{"formula": "alpha-lithium nitride", "case": "-1% equibiaxial strain in (0001)", "xc": "SevenNet-l3i5+D3(BJ) (machine-learned potential)", "energy relative to the unstrained structure [meV per atom]": 1.209, "mean in-plane normal stress in the tension-positive convention [GPa]": -1.862}
{"formula": "MnSiN2 (manganese silicon nitride)", "sg": "Pna2_1, no. 33", "xc": "DFT-LDA", "calculated minimum vertical band gap [eV]": 1.574}
{"formula": "ordered CuInS0.5Se1.5", "sg": "C2, no. 5", "case": "biaxially strained by +4.5% in the (100) plane, cell otherwise fixed", "xc": "DFT-LDA", "remark": "doubtful", "energy relative to the unstrained structure [meV per atom]": 38.50}
{"formula": "MoTa", "sg": "Cmmm, no. 65", "xc": "EAM (force field)", "V/N [Å³ per atom]": 17}
{"formula": "rock-salt strontium telluride", "expt.": "smallest direct gap 3.6 eV (optical spectroscopy)", "xc": "GW (G₀W₀@LDA)", "calculated minimum vertical band gap [eV]": 3.679}
{"formula": "GaP (gallium phosphide)", "expt.": "static permittivity 11.1 (zincblende, 298 K)", "xc": "DFT (PBE)", "static k value": 13}
{"formula": "epsilon-zirconium dihydride", "xc": "DFT (PBEsol)", "N(E) within ~0.2 eV of EF [states/eV per atom]": 0.214, "avg. Fermi velocity vF [10⁵ m/s]": 4.344}
{"formula": "rhombohedral Sb2Se3", "sg": "R-3m", "xc": "PBE+D3(BJ)", "G_VRH [GPa]": 26.49, "Hill Young's modulus EH [GPa]": 65.55, "elastic stiffness c11 [GPa]": 94.16, "elastic stiffness c12 [GPa]": 25.57, "elastic stiffness c13 [GPa]": 25.88, "elastic stiffness c33 [GPa]": 48.95}